DFT results

Crystal & Symmetry & System & observed & Functional & Remark & Computed band-gap energy [eV] \\
\hline
PbPtBr6 & C2/c & - & - & DD-r2SCANH with spin-orbit coupling & - & 2.8 \\
ordered Cd$_{0.5}$Zn$_{0.5}$Te & R3m & - & - & HSE06+D3 & - & 1.8 \\
In2Si2O7 & Fd-3m & - & - & DFT-r2SCAN & - & 2.7 \\
Zr2GeO6 & C2/c & - & - & DFT-HSE06 & - & 5.7 \\
Rb3B3O7 & P-1 & - & - & DFT-HSE06 & - & 4.5 \\
BaCu$_{2}$O$_{4}$ & I4$_{1}$/a & - & - & DFT-r2SCAN & - & 1.0 \\
ordered Ba$_{1.5}$Sr$_{0.5}$ZrNbO$_{6}$ & P-3 & - & - & DD-r2SCANH with spin-orbit coupling & - & 2.2 \\
CsWS3 & C2/m & - & - & G0W0 with spin-orbit coupling & - & 2.4 \\
KBa$_{11}$Mn$_{23}$BP$_{24}$ & Cm & - & - & r2SCANh & - & 1.0 \\
orthorhombic SrZrO$_{3}$ & Pnma & - & - & DFT-r2SCAN & - & 4.3 \\
ordered Mg$_{0.5}$Zn$_{0.5}$O & I4$_{1}$/amd & - & Mg0.5Zn0.5O (alloy): band gap = 4.5 eV (film) & DFT-HSE06 & - & 3.8 \\
Ag$_{7}$MnTiV$_{7}$O$_{8}$F$_{32}$ & P1 & - & - & HSEsol & - & 2.9 \\
BaWS$_{4}$ & I4$_{1}$/a & - & - & DFT-r2SCAN & - & 1.8 \\
Mg$_{11}$Hg$_{4}$GeTe$_{16}$ & C222 & start: r²SCAN & - & GW (G0W0 from r2SCAN) & - & 1.1 \\
Mn11IrSe12 & C2/m & - & - & r2SCANh & - & 1.3 \\
Na$_{2}$CdGeO$_{4}$ & Pc & - & - & DD-r2SCANH with spin-orbit coupling & - & 5.6 \\
Sr$_{3}$YbCl$_{8}$ & Pm-3m & spin-restricted & - & HSE06+D3 & - & 3.4 \\
Pb$_{26}$HgSe$_{27}$ & Fm-3m & spin-restricted & - & HSEsol & - & 0.6 \\
Nd$_{3}$SmPa$_{4}$O$_{16}$ & P-4m2 & - & - & DFT-r2SCAN & 4f levels left out & 3.1 \\
Ba$_{27}$O$_{26}$(O$_{2}$) & I4/mmm & - & - & DFT-HSE06 & - & 3.3 \\
Ag$_{2}$O & Fd-3m & - & Ag2O (Pn-3m): band gap = 1.46 eV & DFT-HSE06 & - & 2.2 \\
NaTi$_{7}$V$_{7}$O$_{24}$(SO$_{4}$) & P1 & - & - & r2SCAN+U & - & 1.1 \\
In$_{2}$AlP$_{3}$ & Cmc2$_{1}$ & - & - & DFT-HSE06 & - & 2.3 \\
ordered Li$_{2}$MgGe$_{0.5}$Si$_{1.5}$Te$_{2}$S$_{4}$ & P1 & - & - & DFT-HSE06 & - & 2.2 \\
Mo$_{2}$RbO$_{6}$ & Cmmm, #65 & - & - & DFT-r2SCAN & - & 0.0 \\
CoTaO4 & I41md & - & - & DFT-HSE06 & - & 3.5 \\
TlTaO$_{4}$ & P2/c & - & - & DFT-HSE06 & - & 3.7 \\
Al8As6S3 & Cmc21 & - & - & DFT-HSE06 & - & 2.8 \\
PbTi$_{7}$Si$_{16}$O$_{48}$ & P2 & - & - & r2SCANh & - & 4.5 \\
BaB2O4 & R3c & - & optical gap = 6.43 eV & DFT-HSE06 & - & 6.7 \\
Zn$_{2}$(NH$_{2}$)F$_{3}$ & Cmcm & - & - & DFT-HSE06 & - & 5.0 \\
zircon-type HfSiO$_{4}$ & - & - & HfSiO4 (amorphous): band gap = 6.0 eV & evGW0 & - & 8.6 \\